DFT results

GGA-PBEsol run on LuIn₃ [Pm3̄m] finished: ρ = 9.324 g cm⁻³, average nearest-neighbor distance = 3.198 angstrom, lattice parameter a = 4.523 angstrom, average nearest-neighbor distance at the 12-coordinate Lu site = 3.198 angstrom; vs experimental value: a = 4.553 Å (diffraction)
GGA-PBEsol run on WCr2B3 [C2/m] finished: calculated band-gap energy = 0.00 eV